| compound | symmetry | system | measured | functional | remark | result |
|---|---|---|---|---|---|---|
| Mg2Ge5ZnO8 | P4mm | at 2 GPa | - | LDA | doubtful: the gap is so narrow that the bands may be crossed or inverted | theoretical smallest direct gap 1.010 eV |
| CdRb2GeO4 | I-4 | - | - | HSE06 | - | theoretical smallest direct gap 4.101 eV |
| C11H7AuIN | P-1 | - | - | HSE03 | - | theoretical smallest direct gap 3.252 eV |
| delafossite CuLaO2 | - | +1.5% (11-20) biaxial strain | - | HSE06 | - | theoretical smallest direct gap 4.006 eV; strain energy Es 4.986 meV/atom; average in-plane stress (tensile positive) 2.911 GPa |
| Ta4MoSe10 | Cm | - | - | HSE06+D3(BJ) | doubtful | theoretical smallest direct gap 0.284 eV |
| GaAl6ScN8 | P3m1 | - | - | mTASK | - | theoretical smallest direct gap 4.337 eV |
| ZnGa2Se4 | Fd-3m | -4.5% uniaxial strain along [110], other dimensions held | unstrained ZnGa2Se4 (defective stannite, I-42m): band gap 2.44 eV (single crystal, 0 K, temperature-dependent optical absorption) | HSE06 | - | theoretical smallest direct gap 1.418 eV; strain energy Es 19.87 meV/atom; uniaxial normal stress (compression negative) -6.511 GPa |
| In2Sr2Se5 | Ima2 | - | - | r2SCANh | - | theoretical smallest direct gap 0.972 eV |